[DFT (LDA)] AlNa2H5 (P4/mmm, #123), +3.6% biaxial strain in the (110) plane: onset of strong absorption (10 per μm) = 4.484 eV, reflectance at 589 nm = 10.72 %, refractive index at 589 nm = 1.974, extinction coefficient at 589 nm = 0.003, refractive index at 193 nm = 2.169, extinction coefficient at 193 nm = 1.814
[PET-OMat-S (machine-learned potential)] Sn4SiGe3 (R3m): volume = 29.6 Å³/atom
[hybrid DFT (HSE06)] ULi3O4 (I4/mmm, #139): magnetic moment = 0.12 μB/atom
[DFT (r2SCAN)] CdAuSrGe2 (I-4m2, #119): density = 8.069 g/cm³, mean distance to the nearest neighbour = 2.761 Å, lattice constant a = 4.479 Å, lattice constant c = 11.12 Å, mean distance from the Sr site to its 16 nearest neighbours = 3.486 Å
[r2SCAN+rVV10] NiTa2Se6 (C2/m): volume = 21.8 Å³/atom
[TASK] rocksaline MoMgN2, -0.5% uniaxial strain along [11-20]: electron effective mass = 0.57 m_e
[DFT-PBEsol] Al2In2P3Sb (R3m, #160), -1% biaxial strain in the (11-20) plane: volume = 24.5 Å³/atom
[hybrid DFT (HSE06)] FeLuNO (P4/mmm, #123): magnetic moment = 1.00 μB/atom
[DFT-PBEsol] CrMn2GeS6 (R3, #146), +4.5% uniaxial strain along [0001]: density of states within about 0.2 eV of the Fermi level = 0.535 states/eV per atom, spin polarisation near the Fermi level = -61.93 %, largest spin moment on one atom = 2.389 μB, energy relative to the unstrained cell = 10.90 meV/atom, uniaxial stress, positive in tension = 4.978 GPa
[TASK] KZnCoH6 (P312): electron effective mass = 1.25 m_e
[optB86b-vdW] Fe5Si (C2/m), spins ferromagnetic: magnetic moment = 1.72 μB/atom
[DFT-PBEsol] Fe2Sr2NaN3 (C2/c, #15), -4.5% uniaxial strain along [100]: largest spin moment on one atom = 1.861 μB, energy relative to the unstrained cell = 5.554 meV/atom, uniaxial stress, positive in tension = -2.414 GPa
[DFT-PBEsol] PtCo6Ge4 (P3m1, #156): magnetic moment = 0.32 μB/atom
[DFT-PBEsol] AlGa3PSb3 (R3m, #160), -0.5% biaxial strain in the (0001) plane: volume = 26.4 Å³/atom
[DFT (LDA)] Al3GaInP5 (R3m, #160), +1.2% biaxial strain in the (0001) plane: hole mass (harmonic mean over directions) = 0.295 m_e
[DFT-PBEsol] ZnCu3Au4 (I4/mmm, #139): bulk modulus = 164 GPa
[DFT (r2SCAN)] Pt5Ca (P6/mmm, #191): density = 15.46 g/cm³, mean distance to the nearest neighbour = 2.750 Å, lattice constant a = 5.358 Å, lattice constant c = 4.388 Å, mean distance from the Ca site to its 6 nearest neighbours = 3.094 Å [expt.: a = 5.322, c = 4.368 Å]
[DFT (LDA)] MgTe (Fm-3m): volume = 24.9 Å³/atom [expt.: MgTe (P63mc): volume 33.00 Å³/atom (diffraction)]
[SCAN+rVV10] Al2FeSr (Cmcm, #63) (remark: not the ground state; doubtful: it includes the strain energy of another functional's geometry): formation energy = -0.14 eV/atom
[hybrid DFT (HSE06)] SnMnNa2O4 (P2/m, #10), spins alternating (100) planes: magnetic moment = 0.00 μB/atom
[DFT (r2SCAN)] Co3Ru7Mo2 (Pm, #6), +4.5% shear strain between [100] and [010]: mean distance to the nearest neighbour = 2.576 Å, shortest distance from Mo to its first shell of neighbours = 2.584 Å, longest distance from Mo to its first shell of neighbours = 2.736 Å
[DFT (r2SCAN)] MnCdSe2 (Cm, #8), +1.6% biaxial strain in the (001) plane: magnetic moment = 0.00 μB/atom
[hybrid DFT (HSE06)] ZnPb3S3Se (R3m): computed band gap = 0.57 eV
[DFT (r2SCAN)] Al4GaP4As (I-4, #82): formation energy = -0.68 eV/atom
[hybrid DFT (HSE06)] Sr3Ta2O3S4 (P63): volume = 20.8 Å³/atom
[DFT-PBEsol] Pd3Au2Al (Cmmm), -2% biaxial strain in the (001) plane: volume = 15.1 Å³/atom
[DFT-PBEsol] Bi2AgSb (P2/m, #10), on the lattice of AgSn2Sb: density of states within about 0.2 eV of the Fermi level = 0.426 states/eV per atom, mean Fermi velocity = 8.653 10⁵ m/s
[MACE-MPA-0 (machine-learned potential)] Mo2V3Zr2 (R-3m, #166) (remark: doubtful: it relaxed to a cell whose proportions differ from the given one's by over 8%): lowest optical phonon at the zone centre (negative if imaginary) = 96.09 cm⁻¹
[DFT (r2SCAN)] FeAc2NaO6 (Fm-3m, #225) (remark: not the ground state): largest spin moment on one atom = 2.481 μB
[hybrid DFT (HSE06)] Fe4EuCaSi4 (Cmmm, #65), -1% biaxial strain in the (010) plane: density of states within about 0.2 eV of the Fermi level = 0.301 states/eV per atom, spin polarisation near the Fermi level = 23.91 %, largest spin moment on one atom = 6.863 μB
[M05-2X] S (sulphur) (P21/c, #14), -3.6% uniaxial strain along [001] (remark: doubtful: the k-points may have missed a band edge, or a crossing of bands): computed band gap = 6.05 eV [expt.: unstrained S (Fddd): band gap 2.65 eV (298 K)]
[GLLB-SC] Rb2CaSe2O8 (R-3m), -0.75% biaxial strain in the (0001) plane: hole mass (harmonic mean over directions) = 5.125 m_e